First-principles data

HSE06 run on B3AlP3As (Amm2) finished: calculated electronic band gap = 0.5 eV
HSE06 run on ScAuIn5 (P4/mmm, #123) finished: calculated electronic band gap = 0.0 eV
r2SCAN run on NbAl2Mn3 (P4/mmm, #123) finished: atomic volume = 15 Å^3/atom
PBEsol run on HfZn5 (Cmmm) finished: lowest optical phonon frequency at Γ (imaginary shown as negative) = 91.89 cm-1
r2SCAN run on triiron aluminide (Fm-3m, #225), (111) biaxial strain, ε = +3.6% finished: lowest optical phonon frequency at Γ (imaginary shown as negative) = 174.7 cm-1
HSE06 run on FePtNi (I4mm, #107) (remark: doubtful: it relaxed to a cell whose proportions differ from the given one's by over 8%; without LO-TO splitting) finished: ω_max(Γ) = 266 cm-1
r2SCAN run on NbVFe (Imma), +2.4% biaxial strain in the (010) plane (remark: doubtful) finished: lowest optical phonon frequency at Γ (imaginary shown as negative) = 150.5 cm-1
LDA run on AlC2 (P6/mmm, #191), keeping the AlB2 lattice finished: lowest optical phonon frequency at Γ (imaginary shown as negative) = -1091 cm-1
PET-OMat-S+D3(BJ) (machine-learned potential) run on Sc2S2Se (R-3m) finished: lowest optical phonon frequency at Γ (imaginary shown as negative) = 86.83 cm-1
LDA run on Ba3As2P4N8O6 (P-1, #2) finished: calculated direct band gap = 3.662 eV
PBEsol+DMFT run on chromium(II) oxide (P42/mmc, #131) (remark: not the ground state) finished: maximum long-time d-shell magnetic moment in the paramagnetic phase = 3.760 Bohr magnetons, largest instantaneous d-shell moment m_inst = 3.844 Bohr magnetons
HSE06 run on PdAlTe4 (C2/m), -2.4% biaxial strain in the (001) plane, other dimensions held finished: mean density of states in a window of roughly ±0.2 eV centred on E_F = 0.307 states/eV per atom
HSE06 run on cubic perovskite lead titanate (remark: without LO-TO splitting) finished: ω_max(Γ) = 487 cm-1; vs measured: PbTiO3 (tetragonal perovskite, P4mm): highest zone-centre phonon 626.8 cm⁻¹ (ceramic, 300 K, unpolarised Raman)
PBEsol run on Ba2AsCl (P4/mmm, #123) finished: arithmetic mean of the Voigt and Reuss shear moduli = 19.90 GPa, Young's modulus E in the Hill approximation = 49.99 GPa, elastic constant C11 = 55.33 GPa, elastic constant C12 = 29.43 GPa, elastic constant C13 = 9.36 GPa, elastic constant C33 = 104.1 GPa
PBEsol run on MgGeP2O8 (C2/m, #12) finished: average electron effective mass = 0.57 mₑ
PBEsol run on magnesium cyanamide (P63/mmc, #194) finished: lowest optical phonon frequency at Γ (imaginary shown as negative) = 30.33 cm-1, κ_l,avg (300 K) = 21.18 W/m-K, phonon thermal conductivity κ_ph in the plane normal to c at 300 K = 21.07 W/m-K, c-axis lattice thermal conductivity at 300 K = 21.42 W/m-K, directionally averaged lattice thermal conductivity at 300 K without isotope scattering = 21.73 W/m-K
r2SCAN run on Li3NbSeTe3 (R3m, #160) finished: average electron effective mass = 0.85 mₑ
r2SCAN run on trigonal potassium hexahydridosilicate finished: average electron effective mass = 0.44 mₑ
PBEsol+DMFT run on VSSe (P63mc, #186) finished: maximum long-time d-shell magnetic moment in the paramagnetic phase = 0.549 Bohr magnetons, largest instantaneous d-shell moment m_inst = 1.886 Bohr magnetons, ratio of the quasiparticle effective mass to the band mass = 1.531
r2SCAN run on NbZrW (Imma) finished: mean density of states in a window of roughly ±0.2 eV centred on E_F = 0.760 states/eV per atom, Drude plasma energy ħω_p averaged over directions = 3.729 eV, (ρλ)_avg over directions = 14.65 10⁻¹⁶ Ω m²
vdW-DF2 run on V2ZnPd5 (I4/mmm, #139) finished: E_f = -0.2 eV/atom
LDA run on α-tantalum hemicarbide, (11-20) biaxial strain, ε = +0.8% finished: mean density of states in a window of roughly ±0.2 eV centred on E_F = 0.244 states/eV per atom, total energy per atom referenced to zero strain = 3.013 meV atom⁻¹, average in-plane normal stress (+ tensile, − compressive) = 4.393 GPa
HSE06 run on Ca2AgZn (P4/mmm, #123) finished: lowest optical phonon frequency at Γ (imaginary shown as negative) = 40.48 cm-1
HSEsol run on K3NaN4F2 (Cm, #8) finished: calculated electronic band gap = 0.0 eV
r2SCAN run on CaAu2Si2 (I4/mmm) finished: mass density = 8.636 g/cc, mean distance to the closest neighbouring atom = 2.601 Å, a-axis lattice constant = 4.331 Å, lattice parameter c = 10.05 Å, mean Si-site bond distance (CN = 5) = 2.506 Å; vs measured: a = 4.32, c = 10.02 Å (ThCr2Si2 type, single crystal, X-ray diffraction)
HSE06 run on InGa4As4Sb (Cm, #8) finished: average electron effective mass = 0.04 mₑ
WC run on SrSn2Bi (P4/mmm, #123) (remark: doubtful) finished: Fermi-surface average of v_F = 6.256 10⁵ m/s
PBEsol run on Cr3B4 (Immm) (remark: without LO-TO splitting) finished: ω_max(Γ) = 941 cm-1
PBEsol run on TiIrRhIn (I-4m2) finished: E_f = -0.6 eV/atom
rev-vdW-DF2+U run on YSH (P63/mmc), on the lattice of CeSH finished: calculated electronic band gap = 1.8 eV
r2SCAN run on Mg2LaYPd2Si4 (C222, #21) finished: E_f = -0.8 eV/atom
LAK run on Pt5Zn (P4/mmm, #123) finished: mean density of states in a window of roughly ±0.2 eV centred on E_F = 1.203 states/eV per atom